With DFT-PBEsol, we obtain for Zr2IrCo in R-3m a unit cell dimension a of 4.549 Å, a c lattice constant of 11.15 Å, a crystal density of 10.81 g/cm3, a mean nearest-neighbour (NN) spacing of 2.786 Å, a shortest bond length from Co to its first coordination sphere of 2.786 Å and a maximum first-shell bond length around cobalt of 2.787 Å. With r²SCAN+D3(BJ), we obtain for MoSeTe in P1 a D(E) averaged from about 0.4 eV below to about 0.4 eV above E_F of 0.267 states/eV per atom. Calculations on VCdBr4 in C2/m (magnetic moments in a 120° spiral) with rVV10 yield a calculated VBM–CBM gap of 0.70 eV. Calculations on ScCoCuSn in F-43m with PET-OMat-S (machine-learned potential) yield a shear modulus (VRH average) of 42.42 GPa, a modulus of elasticity (Hill average) of 113.5 GPa, a c11 of 143.9 GPa, a c12 of 102.7 GPa, a c44 of 68.47 GPa and a Poisson's ratio (Voigt–Reuss–Hill average) of 0.338. With LDA+U, we obtain for Ag4Zn2TiGeSe8 in C2 a calculated VBM–CBM gap of 0.64 eV. With SevenNet-l3i5+D3(BJ) (machine-learned potential), we obtain for Na3SbTe4 in I-43m a shear modulus (VRH average) of 1.24 GPa, a modulus of elasticity (Hill average) of 3.62 GPa, a c11 of 17.86 GPa, a c12 of 12.58 GPa, a c44 of 0.71 GPa and a Poisson's ratio (Voigt–Reuss–Hill average) of 0.458. With DFT-r2SCAN, we obtain for Pb2Mg2SSe3 in P4mm (P = 3 GPa) a hole eff. mass (directional harmonic avg.) of 0.320 mₑ. Calculations on TaPd6Ni2 in C2/m with DFT-r2SCAN yield an atomic volume of 14.2 Å3/atom. Calculations on Hg4SSeTe2 in I-4 (under biaxial strain of +0.8% in the (100) plane) with N12 yield an atomic volume of 31.5 Å3/atom. Calculations on RbRhS2 in R-3m with DFT-PBEsol yield an electron effective mass m* of 0.35 mₑ. Calculations on Bi6O8Se in R-3 (using the Bi6O8S cell parameters) with DFT-PBEsol yield a threshold energy for strong absorption (10 per micrometer) of 2.349 eV, a reflectance (589 nm) of 32.63 %, a n at 589 nm of 3.659, an imaginary refractive index (589 nm) of 0.134, a n at 193 nm of 1.824 and an imaginary refractive index (193 nm) of 2.042. With DFT-HSE06, we obtain for In3Al3As4P2 in Cm (P = 2 GPa) a calculated VBM–CBM gap of 1.81 eV. Calculations on Ti2Se3 in P21/m with DFT-r2SCAN yield a ΔE_f of -1.36 eV per atom. With WC, we obtain for AuSn in Pm-3m a ΔE_f of -0.08 eV per atom. As measured, AuSn (hexagonal, P63/mmc) has a formation enthalpy of -30.5 kJ/mol (298 K). Calculations on H2TeNF5 in P21 with r²SCAN+D3(BJ) yield a unit cell dimension a of 5.085 Å, a lattice parameter b of 8.734 Å, a c lattice constant of 5.102 Å, a crystal density of 3.780 g/cm3, a mean nearest-neighbour (NN) spacing of 1.580 Å and an angle between the a and c axes of the conventional cell of 112.3 degrees. Experimentally, it has a = 5.163, b = 9.083, c = 5.262 Å (single crystal, 160 K, single-crystal X-ray diffraction, on the paper's own axes). Calculations on Y5SiSe4 in I4/m with DFT-PBEsol yield a D(E) averaged from about 0.2 eV below to about 0.2 eV above E_F of 0.419 states/eV per atom, a shear modulus (VRH average) of 47.35 GPa, a modulus of elasticity (Hill average) of 119.1 GPa, a c11 of 175.0 GPa, a c12 of 44.71 GPa and a c13 of 20.54 GPa. Calculations on NiGaF6 in R-3 (treated as non-magnetic) with DFT (LDA) yield a D(E) averaged from about 0.4 eV below to about 0.4 eV above E_F of 0.609 states/eV per atom. With DFT-PBEsol, we obtain for KS3 in C2 a ΔE_f of -0.52 eV per atom. Calculations on CoPtPb8 in C222 with DFT-r2SCAN yield an atomic volume of 26.8 Å3/atom. Calculations on TiSn2S3Se3 in R3 with r²SCAN+D3(BJ) (remark: doubtful: the gap is so narrow that the bands may be inverted) yield a hole eff. mass (directional harmonic avg.) of 0.461 mₑ. Calculations on Sr2TaZrO6 in R-3 with OFR2 yield a ΔE_f of -3.19 eV per atom. Calculations on VMo2S4Te2 in P3m1 with HSE06+D3(BJ) yield a highest spin moment of any atom of 1.267 μB. With DFT-r2SCAN, we obtain for Ca3SiO in Imma (-2% uniaxial strain along [100]) an atomic volume of 20.6 Å3/atom. Experimentally, unstrained Ca3SiO (Pnma) has a volume of 20.98 Å³/atom (diffraction). With revTPSS, we obtain for BeCaO2 in I-42d (+1% biaxial strain in the (001) plane) an atomic volume of 10.3 Å3/atom.